Computed values

Formula  Space group  Functional  Remark  Result  experiment
Cr2Si2O7  No. 12  r²SCAN+U  -  maximum local magnetic moment 2.46 Bohr magnetons; volume magnetization μ_0M 0.00 T; energy of the lowest non-ferromagnetic order relative to the ferromagnetic state -3 meV per magnetic atom  -
MnNiRuGa  No. 216  r²SCAN+rVV10  -  maximum local magnetic moment 3.43 Bohr magnetons; volume magnetization μ_0M 0.95 T; absolute value of the spin polarization at E_F 64 %; energy of the lowest non-ferromagnetic order relative to the ferromagnetic state 35 meV per magnetic atom  -
NbVCl4F2  C2/m  r²SCAN+U  -  maximum local magnetic moment 2.15 Bohr magnetons; volume magnetization μ_0M 0.00 T; energy of the lowest non-ferromagnetic order relative to the ferromagnetic state -23.8 meV per magnetic atom  -
Na2Mn5Sb4  R-3m  r²SCAN  the magnetic order is undecided  maximum local magnetic moment 4.50 Bohr magnetons; volume magnetization μ_0M 0.21 T; energy of the lowest non-ferromagnetic order relative to the ferromagnetic state -219 meV per magnetic atom  -
MnHfTiO5  No. 36  PBE  -  maximum local magnetic moment 3.90 Bohr magnetons; volume magnetization μ_0M 0.00 T; energy of the lowest non-ferromagnetic order relative to the ferromagnetic state -30.3 meV per magnetic atom  -
CsCeNi4As4  No. 123  r²SCAN  -  maximum local magnetic moment 0.88 Bohr magnetons; absolute value of the spin polarization at E_F 2 %  -
LaCo3Cu2  P6/mmm  r²SCAN  -  maximum local magnetic moment 1.72 Bohr magnetons; volume magnetization μ_0M 0.00 T; absolute value of the spin polarization at E_F 0.0 %; energy of the lowest non-ferromagnetic order relative to the ferromagnetic state -43.1 meV per magnetic atom  -
V3Co2Ni3Pt4  No. 119  r²SCAN  -  maximum local magnetic moment 1.95 Bohr magnetons; volume magnetization μ_0M 0.27 T; absolute value of the spin polarization at E_F 23 %; energy of the lowest non-ferromagnetic order relative to the ferromagnetic state 2 meV per magnetic atom  -
Li3Mn2O4  No. 112  r²SCAN  -  maximum local magnetic moment 3.99 Bohr magnetons; volume magnetization μ_0M 0.12 T; energy of the lowest non-ferromagnetic order relative to the ferromagnetic state -107 meV per magnetic atom  -
CrMn  No. 221  PBE  -  maximum local magnetic moment 0.60 Bohr magnetons; volume magnetization μ_0M 0.21 T; absolute value of the spin polarization at E_F 21 %  -
GdScBi  I4/mmm  r²SCAN  -  maximum local magnetic moment 7.45 Bohr magnetons; volume magnetization μ_0M 1.25 T; absolute value of the spin polarization at E_F 61 %; energy of the lowest non-ferromagnetic order relative to the ferromagnetic state 48 meV per magnetic atom  -
Li2MnCl4  Imma  r²SCAN+U+rVV10  -  maximum local magnetic moment 4.48 Bohr magnetons; volume magnetization μ_0M 0.00 T; energy of the lowest non-ferromagnetic order relative to the ferromagnetic state -1 meV per magnetic atom  -
Sr2NiFeO6  No. 139  r²SCAN  -  maximum local magnetic moment 2.76 Bohr magnetons; volume magnetization μ_0M 0.45 T; absolute value of the spin polarization at E_F 45 %; energy of the lowest non-ferromagnetic order relative to the ferromagnetic state 50 meV per magnetic atom  SrFe0.5Ni0.5O3 (alloy, Pm-3m): saturation moment per atom = 0.36 μB (5 K, SQUID magnetometry)
Eu2SiS4  No. 4  r²SCAN+rVV10  -  maximum local magnetic moment 6.86 Bohr magnetons; volume magnetization μ_0M 1.00 T; energy of the lowest non-ferromagnetic order relative to the ferromagnetic state 3 meV per magnetic atom  -
Li3CoO2(O2)2  No. 166  r²SCAN+U  the magnetic order is undecided  maximum local magnetic moment 0.33 Bohr magnetons; volume magnetization μ_0M 0.00 T; absolute value of the spin polarization at E_F 0.0 %; energy of the lowest non-ferromagnetic order relative to the ferromagnetic state -2 meV per magnetic atom  -
Nb3S7  No. 147  r²SCAN  the magnetic order is undecided  maximum local magnetic moment 0.19 Bohr magnetons; volume magnetization μ_0M 0.00 T; absolute value of the spin polarization at E_F 0.0 %; energy of the lowest non-ferromagnetic order relative to the ferromagnetic state -2 meV per magnetic atom  -
LiFe4AlO8  No. 160  r²SCAN  -  maximum local magnetic moment 3.85 Bohr magnetons; volume magnetization μ_0M 0.82 T; energy of the lowest non-ferromagnetic order relative to the ferromagnetic state -177 meV per magnetic atom  Li(Fe0.8Al0.2)5O8 (alloy): saturation moment per atom = 0.0886 μB (absolute saturation, 0 K)
Ba2Mn2ZnAs2O2  No. 139  r²SCAN  -  maximum local magnetic moment 3.95 Bohr magnetons; volume magnetization μ_0M 0.00 T; energy of the lowest non-ferromagnetic order relative to the ferromagnetic state -466.9 meV per magnetic atom  -
Sr2CoGaO5  No. 46  r²SCAN  the magnetic order is undecided  maximum local magnetic moment 2.46 Bohr magnetons; volume magnetization μ_0M 0.00 T; absolute value of the spin polarization at E_F 0.0 %; energy of the lowest non-ferromagnetic order relative to the ferromagnetic state -3 meV per magnetic atom  -
UTiB4  No. 191  r²SCAN  the magnetic order is undecided  maximum local magnetic moment 0.94 Bohr magnetons; volume magnetization μ_0M 0.22 T; absolute value of the spin polarization at E_F 27 %; energy of the lowest non-ferromagnetic order relative to the ferromagnetic state 3 meV per magnetic atom  -
EuPdSn2  No. 63  r²SCAN  -  maximum local magnetic moment 6.83 Bohr magnetons; volume magnetization μ_0M 0.85 T; absolute value of the spin polarization at E_F 30 %; energy of the lowest non-ferromagnetic order relative to the ferromagnetic state 1 meV per magnetic atom  -
MgFe6P4  No. 187  r²SCAN  -  maximum local magnetic moment 2.53 Bohr magnetons; volume magnetization μ_0M 0.02 T; absolute value of the spin polarization at E_F 1 %; energy of the lowest non-ferromagnetic order relative to the ferromagnetic state -37.6 meV per magnetic atom  -
KNaMn4As4  No. 123  r²SCAN  -  maximum local magnetic moment 3.79 Bohr magnetons; volume magnetization μ_0M 0.00 T; absolute value of the spin polarization at E_F 0.0 %; energy of the lowest non-ferromagnetic order relative to the ferromagnetic state -296.6 meV per magnetic atom  -
Mn8Zn5Al3  No. 221  r²SCAN  -  maximum local magnetic moment 3.60 Bohr magnetons; volume magnetization μ_0M 1.44 T; absolute value of the spin polarization at E_F 38 %; energy of the lowest non-ferromagnetic order relative to the ferromagnetic state 4.8 meV per magnetic atom  -